compound & symmetry & system & theory & remark & result & experiment \\
\hline
FeAl & Pm-3m & - & DFT-r2SCAN & - & lattice parameter along the a axis 2.851 Å & a = 2.909 Å (CsCl type) \\
HfV2MoO10 & Pmn21 & In substituting for Hf, 1 in 4 & DFT-PBEsol & - & calculated widest gap in the density of states around E_F 2.070 eV; calculated HOMO-LUMO energy gap ΔE_HL 0.000 eV & - \\
Sc₃Rh & Pnma, No. 62 & - & r2SCAN+D3(BJ) & - & density of electronic states g(E) within roughly 0.4 eV on either side of the Fermi level 0.900 states/eV per atom & - \\
Fe₆Co & R3̄m, No. 166 & neutral interstitial C atom (Cᵢ), supercell size: 28 atoms, chemical potential limit: Co-rich & GAM & doubtful: it includes the strain energy of another functional's geometry & formation energy 2.91 eV & - \\
silver gallium disulfide(100) surface & Pmn2₁, No. 31 & t_film = 3.9 Å & MGGAC & - & conduction band minimum below the vacuum level 3.32 eV & - \\
Mn₂Zr₂CGe₂(100) surface & I4/mmm, No. 139 & t_film = 9.5 Å & DFT-r2SCAN & - & average nearest-neighbour interatomic distance 2.276 Å; film thickness t from the outermost nuclear positions 8.233 Å; min. internuclear distance 1.974 Å & - \\
Fe3Pd4Ni2 & C2/m & - & DFT-PBEsol & - & total magnetic moment per atom 1.25 μB per atom & - \\
ErMn₂Ge₂ & I4/mmm, No. 139 & - & DFT-HSE06 & - & density of electronic states g(E) within roughly 0.2 eV on either side of the Fermi level 0.862 states/eV per atom; spin polarization near E_F -70.08 %; highest spin moment of any atom 3.694 μB & ordered moment 6.81 μB (polycrystal, for Er, 1.8 K, neutron powder diffraction) \\
InAlSe₃ & R3m, No. 160 & - & rVV10 & - & lattice parameter along the a axis 3.994 Å; lattice parameter c 28.80 Å; ρ 4.742 g/cc; average nearest-neighbour interatomic distance 2.529 Å; average interlayer spacing 9.600 Å & - \\
ordered GaP₀.₄Sb₀.₆(100) surface & Imm2, No. 44 & t_film = 8.3 Å & r2SCAN+D3(BJ)-ATM & - & ionization potential (IP) 5.05 eV & - \\
Nb₅Te & C2/m, No. 12 & I on the Te site (I_Te), 1 out of 4 & optB88-vdW & doubtful: it includes the strain energy of another functional's geometry & substitution energy E_sub 1.47 eV & - \\
14H-plumbous iodide & P3m1, No. 156 & atomically thin sheet, 4 layers thick & TASK & - & ionization potential (IP) 6.61 eV & - \\
W₃Mo₂Ni(010) surface & Amm2, No. 38 & t_film = 8.1 Å & DFT-r2SCAN & - & work function 4.14 eV & - \\
Nb₄AlC₂P(112̄0) surface & P6̄m2, No. 187 & t_film = 6.4 Å & DFT-r2SCAN & - & specific surface energy 2.56 J/m² & - \\
RhSn₂ & I4/mcm, No. 140 & Zr on the Rh site (Zr_Rh), 1 out of 8 & DFT-PBEsol & - & density of electronic states g(E) within roughly 0.4 eV on either side of the Fermi level 0.429 states/eV per atom & - \\
Sc₄Pb₅Ge₃ & Cm, No. 8 & - & PET-MAD-S 1.6 (machine-learned potential) & - & Voigt–Reuss–Hill shear modulus 26.77 GPa; Young's modulus (Voigt–Reuss–Hill average) 70.46 GPa; Γ-point frequency of the computational cell's topmost phonon branch 220.2 cm^-1; energy of mixing ΔE_mix (reference states: ScGe₂ and ScPb₂, both in space group Cmcm) 93.89 meV per atom; isotropic Poisson ratio (VRH) 0.316; polycrystalline longitudinal sound velocity 3.419 km/s & - \\
strontium orthogermanate(010) surface & P2₁/m, No. 11 & t_film = 14.6 Å & DFT-r2SCAN & - & ionization potential (IP) 6.05 eV & - \\
ScFe₆Ge₄(0001) surface & R3̄m, No. 166 & t_film = 6.5 Å & vdW-DF2 & not the ground state & work function 5.19 eV & - \\
HgZn₂S₂Se & R3m, No. 160 & As on the S site (As_S) (next to 4 Zn), 1 out of 8 & DFT-PBEsol & doubtful & net μ_spin per cell 0.295 μB; highest spin moment of any atom 0.036 μB & - \\
Ti₄WRu₃ & P4/mmm, No. 123 & - & DFT-HSE06 & - & density of electronic states g(E) within roughly 0.4 eV on either side of the Fermi level 0.398 states/eV per atom & - \\
RuIr₂Co & I4̄m2, No. 119 & - & DFT-HSE06 & - & density of electronic states g(E) within roughly 0.4 eV on either side of the Fermi level 0.825 states/eV per atom & - \\
CaBi₂O₄(001) surface & C2/m, No. 12 & t_film = 18.3 Å & SCAN & - & conduction band minimum below the vacuum level 3.61 eV & - \\
La₆AlCrO₂ & Fm3̄m, No. 225 & - & DFT-HSE06 & doubtful: it includes the strain energy of another functional's geometry & energy of mixing ΔE_mix (reference states: La₃AlO and La₃CrO, both in space group Pm3̄m) 11.14 meV per atom & - \\
Mg₈Au₃Bi₂ & Cmmm, No. 65 & neutral missing Mg atom (v_Mg) (11-fold site), supercell size: 26 atoms, reference: pure elements & mBEEF & doubtful: it includes the strain energy of another functional's geometry & formation energy 1.40 eV & - \\